First-principles data

DFT (PBEsol) run on InPb4Te5 (I4/mmm), (100) surface, 9.0 Å film finished: mean distance to the nearest neighbour = 3.008 Å, distance between the film's outermost nuclei = 8.156 Å, shortest distance between two atoms = 2.892 Å
DFT (PBE) run on hexagonal ordered Ba0.5Sr0.5TiTe3 (P-6m2) finished: energy of formation = -1.00 eV/atom
HSE06@PBE run on rhombohedral ordered ZnS0.5Te0.5 (R3m) finished: calculated smallest direct gap = 1.137 eV
DFT (PBE) run on WC-type niobium(III) nitride (P-6m2), (11-20) surface plane, 4.4 Å thin film finished: surface energy = 2.88 J/m2
DFT (PBE) run on TaInSe2 (P-6m2), Ga substituting for In, 25% Ga finished: density of states within about 0.4 eV of the Fermi level = 0.430 states/eV per atom
r2SCAN meta-GGA run on WSeTe, neutral Se vacancy in a sheet, 36-atom cell (remark: doubtful) finished: electron affinity = 4.27 eV
MACE-MPA-0 (machine-learned potential) run on monoclinic hafnium(IV) oxide (P21/c), (001) surface plane, 7.9 Å thin film finished: surface energy = 1.11 J/m2
MACE-MPA-0 (machine-learned potential) run on SbNbS4 (P-6m2), I substituting for S (next to 3 Sb), 1 in 16 (remark: doubtful: it includes the strain energy of another functional's geometry) finished: substitution energy = -0.66 eV
DFT-LDA run on orthorhombic ditantalum pentoxide (Ta2O5) (Cmmm) finished: volume = 13.6 Å³/atom; vs measured: Ta2O5 (Pmmm): volume = 12.73 Å³/atom (diffraction)
revPBE+D3 run on BiSbSe2Te (R3m), neutral Te vacancy, 35-atom cell, from the pure elements (remark: doubtful: it includes the strain energy of another functional's geometry) finished: defect formation energy = 1.82 eV
PET-OMat-S (machine-learned potential) run on rhombohedral ordered PdSe1.75S0.25 (R3) finished: elastic Debye temperature = 170.4 K
EAM (force field) run on θ-Al2Cu (I4/mcm), (100) surface, 12.1 Å film finished: surface energy = 1.31 J/m2